First-principles data

Y2HfGeO7 (Cm), -0.8% uniaxial strain along [010] / GGA-PBEsol / volume 14.9 Å^3/atom
CrNb2Zr2C5 (R-3m) / GGA-PBE (remark: doubtful) / volume 11.3 Å^3/atom
Si3CO8 (C2) / SevenNet-0 (machine-learned potential) / volume 12.4 Å^3/atom
alpha-gallium mononitride, at 8 GPa / PW91 / volume 11.6 Å^3/atom; vs expt.: GaN (P63mc) at ambient pressure: volume = 11.52 Å³/atom (diffraction)
Sc3YLu2O9 (P3m1) / r²SCAN / volume 12.1 Å^3/atom
Ag3V (Pm-3m) / DFT-LDA / volume 15.9 Å^3/atom
AlIn2As3 (I-4m2) / PW91 / volume 27.2 Å^3/atom
NaK2Cl3 (P-3m1), P3m1 ordering, 17% unlike pairs / SevenNet-l3i5 (machine-learned potential) / volume 29.1 Å^3/atom
cubic perovskite sodium metatantalate, at 16 GPa / r²SCAN+D3(BJ)-ATM+SOC / volume 11.4 Å^3/atom; vs expt.: NaTaO3 (Pm-3m) at ambient pressure: volume = 12.15 Å³/atom (diffraction)
ordered Zn0.5Hg0.5Se0.5Te0.5 (P3m1) / MACE-MPA-0 (machine-learned potential) / volume 30.3 Å^3/atom
ordered Sn0.5Ge0.5O (Cm) / rev-vdW-DF2 / volume 16.6 Å^3/atom
CuW (P4/mmm) / GGA-PBEsol / volume 13.6 Å^3/atom